DFT results

Q: What does PBE+D3 give for a neutral Ba monovacancy in BaSrCl4 (P4/mmm, #123) (24-atom host supercell, chemical potentials taken from the elemental phases) (remark: doubtful: it includes the strain energy of another functional's geometry)?
A: The energy of formation is 10.48 eV.

Q: What does PBE give for the (100) GaAl2As3 surface (I-4m2, #119) (slab thickness = 6.0 Å)?
A: The computed energy band gap is 0.25 eV.

Q: What does r2SCAN give for the (100) surface of alpha-cristobalite SiO2 (P41212) (5.0 Å film)?
A: The E_vac − E_CBM is 2.30 eV.
Measurements on SiO2 (amorphous) find an electron affinity of 0.9 eV (298 K).

Q: What does r2SCAN give for NiFe (R-3m, #166)?
A: The magnetic moment is 1.74 Bohr magnetons per atom.
As measured, Fe0.5Ni0.5 (alloy, Fm-3m) has a saturation moment per atom of 1.69 μB (experimental value quoted from Swartzendruber et al.).

Q: What does MACE-MPA-0 (machine-learned potential) give for Sn2SiGeO8 (Cmmm, #65)?
A: The atomic volume is 10.6 Å^3/atom.

Task: estimate the PBEsol result for a Ga dopant on a Sn site in zincblende SnC (F-43m, #216) (substitution level 1/16).
Answer: substitution energy 0.25 eV

Q: What does HSE06@PBE give for the (110) rutile SnO2 surface (slab thickness = 13.5 Å)?
A: The computed energy band gap is 2.30 eV.
As measured, bulk SnO2 (P42/mnm) has a band gap of 3.6 eV (0 K).

Task: estimate the mBJ result for a Sn dopant on a Cd site in CdZnO2 (R3m, #160) (25% Sn doping).
Answer: computed largest energy gap near the Fermi level 1.234 eV and computed electronic gap between occupied and empty levels 1.234 eV

Q: What does PBEsol give for an Al dopant on a Si site (site 4 of 4) in W3MoSi8 (P2/m, #10) (substitution level 1/16) (remark: doubtful: it includes the strain energy of another functional's geometry)?
A: The substitution energy is 0.34 eV.

Task: estimate the HSE06 result for the (100) In2AlSb2As surface (Imm2, #44) (slab thickness = 8.8 Å).
Answer: computed minimum vertical band gap 1.522 eV

Task: estimate the r2SCAN result for the (100) surface of FeB-type HfSi (Pnma) (3.4 Å film).
Answer: near-Fermi-level density of states (DOS, window half-width ≈ 0.2 eV) 0.732 states/eV per atom

Q: What does PBE+rVV10L give for an isolated sheet of 1T-SnSe2 (thickness 1 layer)?
A: The VBM depth below vacuum is 5.98 eV.

Task: estimate the PBE+D3(BJ) result for an isolated sheet of ε-GaSe (4-layer-thick film).
Answer: VBM depth below vacuum 5.19 eV
Experimentally, GaSe (P-6m2) has an ionisation energy of 5.4 eV (ultraviolet photoemission in ultrahigh vacuum).

Task: estimate the MACE-MPA-0 (machine-learned potential) result for a neutral Si monovacancy (site 4 of 5) in Ge3Si5 (P3m1, #156) (32-atom supercell, Si-rich conditions).
Answer: energy of formation 2.77 eV

Q: What does PBE give for a Cu dopant on a Zn site (site 2 of 2) in Mg2Zn3O5 (R-3m, #166) (substitution level 1/12)?
A: The M_tot per cell is 1.001 μ_B and the largest atomic spin magnetic moment is 0.565 μ_B.

Task: estimate the PBE+D3(BJ) result for In4Ga2Al2Sb3As5 (Amm2, #38).
Answer: heat of formation -0.18 eV atom⁻¹

Q: What does r2SCAN give for double perovskite Ba2ZnMoO6?
A: The lattice constant a is 8.117 Å.
When it is measured, a = 8.103 Å.

Task: estimate the PBEsol result for K2PdBr4 (P4/mmm, #123).
Answer: highest zone-center phonon frequency of the computed cell 258.4 1/cm

Q: What does HSE06 give for the (010) SnS surface (Pnma, #62) (slab thickness = 6.0 Å)?
A: The computed energy band gap is 1.07 eV.
As measured, bulk SnS (Pnma) has a band gap of 1.1 eV.

Q: What does PET-OMAD-S (machine-learned potential) give for the (10-11) hcp Fe surface (P63/mmc, #194) (slab thickness = 5.6 Å)?
A: The E_surf is 3.25 J m⁻².
When Fe (phase not stated) is measured, the mean surface energy is 2.1 J/m² (generally measured just below melting point).

Task: estimate the revPBE+D3 result for AlB3N2P2 (P21/m) (remark: doubtful: it includes the strain energy of another functional's geometry).
Answer: heat of formation -0.25 eV atom⁻¹

Q: What does HSE03 give for In2GaAs3 (I-4m2, #119)?
A: The computed minimum vertical band gap is 0.436 eV.

Task: estimate the r2SCAN result for Ba4ZnCd3O4Se4 (Pm, #6) (remark: doubtful: the cell and its end members may not have kept one structure).
Answer: ΔH_mix relative to BaZnOSe (Pm) and BaCdOSe (Pm) 6.676 meV/atom

Task: estimate the PBE0@PBE result for a sheet of BN (P-6m2) (1 layer).
Answer: computed energy band gap 6.31 eV
When BN (P-6m2) is measured, the optical gap is 5.83 eV (film, 1 layer, UV-vis absorption).

Q: What does PBEsol give for an As dopant on a Ge site in B20 RuGe (substitution level 1/16)?
A: The substitution energy is 0.38 eV.

Task: estimate the LAK result for a neutral As monovacancy in Mg2AsI (R3m, #160) (cell size N_atoms = 28) (remark: doubtful).
Answer: M_tot per cell 1 μ_B

Q: What does PBE give for the (010) ZrTiS4 surface (P21/m, #11) (slab thickness = 7.3 Å)?
A: The VBM depth below vacuum is 5.99 eV.

Q: What does PBE give for the (010) TaTiSi2 surface (Cmmm, #65) (slab thickness = 11.4 Å)?
A: The work function is 3.87 eV.

Task: estimate the PBE result for CdTl3InAs4Se (R3m, #160).
Answer: heat of formation -0.08 eV atom⁻¹

Q: What does PBE give for the (11-20) Pb4GeSeTe4 surface (R3m, #160) (slab thickness = 6.6 Å)?
A: The E_vac − E_CBM is 4.05 eV.

Task: estimate the LDA result for the (100) ZrCuSiAs surface (P4/nmm, #129) (slab thickness = 7.3 Å).
Answer: near-Fermi-level density of states (DOS, window half-width ≈ 0.2 eV) 0.496 states/eV per atom

Q: What does HSE06@PBE give for an isolated sheet of W4SeS7 (R3m, #160) (thickness 1 layer) (remark: doubtful)?
A: The E_vac − E_CBM is 3.47 eV.